| Compound | Space group | System | Theory | Remark | Result | observed |
|---|---|---|---|---|---|---|
| rhombohedral YNbCS | R3m, #160 | - | DFT-r2SCAN | - | theoretical density 5.894 g/cm³; average nearest-neighbor distance 2.390 Å; unit-cell parameter a 3.456 Å; length of lattice vector c 18.45 Å; ⟨d⟩ from the Y site to its 3 NNs 2.451 Å | - |
| Zr4MoC5 | R-3m | - | DFT-r2SCAN | - | average volume per atom 12.5 Å3/atom | - |
| rhombohedral Mn2NiNbO6 | R3, #146 | - | MACE-MPA-0 (machine-learned potential) | not the ground state | lowest optical phonon frequency at Γ (imaginary shown as negative) -143.7 cm⁻¹ | - |
| 2H-SnS2 | P-3m1 | - | PBE+D3(BJ) | - | arithmetic mean of the Voigt and Reuss shear moduli 22.95 GPa; modulus of elasticity (Hill average) 56.61 GPa; elastic tensor component C11 125.9 GPa; elastic tensor component C12 32.68 GPa; elastic tensor component C13 13.48 GPa | - |
| InBSBr4 | F-43m | - | PET-MAD-S 1.6 (machine-learned potential) | - | lowest optical phonon frequency at Γ (imaginary shown as negative) -63.64 cm⁻¹ | - |
| tetragonal Rb2CuBiCl6 | P4/mmm, #123 | - | PET-MAD-S 1.6 (machine-learned potential) | - | compression modulus 31 GPa | - |
| monoclinic Si5C3 | Pm, #6 | +2% uniaxial strain along [100] | DFT-PBEsol | - | average volume per atom 12.7 Å3/atom | - |
| cubic K2SiF6 | Fm-3m, #225 | +0.5% biaxial strain in the (111) plane | DFT (LDA) | - | average volume per atom 13.2 Å3/atom | unstrained K2SiF6 (Fm-3m): volume 14.47 Å³/atom (diffraction) |
| InAgO | C2/m | - | DFT-r2SCAN | - | electronic density of states near the Fermi level (within about 0.4 eV) 0.169 states/eV per atom | - |
| cubic perovskite SrTiO3 | - | - | DFT-PBEsol | - | compression modulus 184 GPa | bulk modulus 174 GPa |
| trigonal Mo2SeTe3 | P3m1, #156 | +1.5% biaxial strain in the (0001) plane | DFT (LDA) | - | average volume per atom 23.1 Å3/atom | - |
| rhombohedral MgHg4Se3Te2 | R3m, #160 | - | PET-OMat-S (machine-learned potential) | without LO-TO splitting | top zone-centre optical mode 239 cm⁻¹ | - |